DFT results

According to PET-OMAD-S (machine-learned potential), Rb$_{2}$AuCl [Cmcm] (uniaxially strained by -2.4% along [010]) has a V/N of 35.0 Å3/atom. According to DFT (LDA), LiCdPTe$_{4}$ [I$\bar{4}$] (uniaxially strained by -0.8% along [110]) has a V/N of 30.6 Å3/atom. At the r2SCAN+SOC level, Fr$_{2}$WOCl$_{5}$ [I4mm] shows a V/N of 31.4 Å3/atom. At the DFT-r2SCAN level, MgCrBr$_{6}$ [R$\bar{3}$] shows a V/N of 26.1 Å3/atom. At the PET-OMat-S (machine-learned potential) level, Ba$_{2}$TlTaO$_{6}$ [Fm$\bar{3}$m] (uniaxially strained by -0.8% along [001]) shows a V/N of 15.4 Å3/atom. At the DFT-r2SCAN level, LuScTi$_{4}$Co$_{6}$ [I4/mmm] (external pressure of 5 GPa) shows a V/N of 13.9 Å3/atom. At the PET-MAD-S 1.6 (machine-learned potential) level, MgAg$_{2}$In [Fm$\bar{3}$m] shows a V/N of 18.8 Å3/atom. According to MACE-MPA-0 (machine-learned potential), RhCu$_{2}$Al [P4/mmm] has a V/N of 12.9 Å3/atom. At the DFT (LDA) level, rock-salt gallium(III) nitride [Fm$\bar{3}$m] shows a V/N of 9.3 Å3/atom. When GaN (P63mc) is measured, the volume is 11.52 Å³/atom (diffraction). According to r2SCAN+rVV10, actinium(III) oxide [P$\bar{3}$m1] (external pressure of 16 GPa) has a V/N of 16.0 Å3/atom. Experiment gives Ac2O3 (P-3m1) at ambient pressure a volume of 18.16 Å³/atom (diffraction). At the DFT-PBEsol level, ZnCd$_{2}$SeTe$_{2}$ [P3m1] shows a V/N of 30.1 Å3/atom. At the PET-OMat-S (machine-learned potential) level, MgRhCu$_{2}$ [P4/mmm] shows a V/N of 13.6 Å3/atom. At the DFT-r2SCAN level, Mg$_{2}$Hg$_{2}$Se$_{3}$Te [R3m] shows a V/N of 29.6 Å3/atom. At the DFT-HSE06 level, ferroelectric LiNbO3 [R3c] shows a V/N of 10.5 Å3/atom. Experiment gives it a volume of 10.62 Å³/atom (300 K, diffraction). At the DFT-PBEsol level, Ni$_{2}$PtTe$_{6}$ [R$\bar{3}$] shows a V/N of 22.7 Å3/atom. At the r2SCAN+D3(BJ)+SOC level, orthorhombic ruthenium diboride shows a V/N of 8.9 Å3/atom. In the lab, it shows a volume of 8.97 Å³/atom (diffraction).